DFT results

At the DFT-LDA level, LiNbO3-type zinc metagermanate (space group R3c) ((11-20) biaxial strain, ε = -2.4%) shows a V/N of 9 A^3/atom.
According to r2SCAN+rVV10, CTe2 (space group P42/mnm) (at 3 GPa) has a V/N of 28 A^3/atom.
According to r2SCAN meta-GGA, SnScCl5 (space group Immm) has a crystal density of 2.654 g/cm3, a mean NN distance of 2.517 angstrom, an a-axis lattice constant of 4.931 angstrom, a cell parameter along the b axis of 8.318 angstrom, a lattice parameter c of 10.40 angstrom and an average distance from the Cl site to its first coordination shell of 2.481 angstrom.
At the r2SCAN meta-GGA level, Zn2Cd2RbAs3 (space group P-4m2) (in the unit cell of RbMg2Zn2As3) shows a mean NN distance of 2.725 angstrom and a ⟨d⟩ from the Cd site to its 9 NNs of 2.926 angstrom.
According to r2SCAN meta-GGA, MgLa2Cu3Al4 (space group P-4m2) (-1.2% biaxial strain in the (100) plane) has a density of electronic states g(E) within roughly 0.2 eV on either side of the Fermi level of 0.613 states/eV per atom, an E(ε) − E(0) of 2.406 meV/atom and a ⟨σ_∥⟩ (tension positive) of -1.718 GPa.
At the DFT (PBEsol) level, Bi2AgCa (space group P4/nmm) shows a theoretical energy band gap of 0.0 eV.
At the r2SCAN+SOC level, Zn6HgSe7 (space group R3m) shows a formation energy from the elements of -0.8 eV atom⁻¹.
According to DFT (PBEsol), HfZrSi (space group I4/mmm) has an elastic stiffness coefficient c33 of 295.2 GPa, an elastic stiffness coefficient c44 of 77.49 GPa, a VRH Poisson's ratio of 0.283, a longitudinal sound velocity v_l (polycrystalline) of 5.095 km/s, a polycrystalline shear wave velocity of 2.803 km/s and a Debye temperature Θ_D from the average sound velocity of 350.3 K.
According to r2SCAN meta-GGA, Ni2PdCo5 (space group R3m) (5 GPa) has a net spin moment of 1.4 Bohr magnetons per atom.
According to HSE06 hybrid DFT, YPo (space group P63/mmc) has a density of electronic states g(E) within roughly 0.2 eV on either side of the Fermi level of 0.562 states/eV per atom, a modulus of rigidity (Hill average) of 25.47 GPa, a Young's modulus E in the Hill approximation of 66.45 GPa, an elastic stiffness coefficient c11 of 84.23 GPa, an elastic stiffness coefficient c12 of 37.40 GPa and an elastic stiffness coefficient c13 of 44.39 GPa.
At the TPSS level, MoMgBa2O6 (space group Fm-3m) shows a theoretical energy band gap of 2.2 eV. As measured, it has a band gap of 2.7 eV (powder, diffuse reflectance).
At the DFT-LDA level, PtC2O4 (space group P21/c) shows a theoretical direct gap E_g,dir of 1.062 eV.
At the RS-DDH level, PtZrSSe3 (space group Pm) shows a theoretical direct gap E_g,dir of 0.969 eV.
According to RS-DDH, C20H19NO4 (space group P-1) has a theoretical energy band gap of 3.8 eV.
At the r2SCAN meta-GGA level, CdIn4P4Se (space group R3m) shows an a-axis lattice constant of 4.194 angstrom, a lattice parameter c of 51.81 angstrom, a crystal density of 4.888 g/cm3 and a mean NN distance of 2.554 angstrom.
According to HSE06 hybrid DFT, YTiNO2 (space group I212121) has a theoretical energy band gap of 2.5 eV.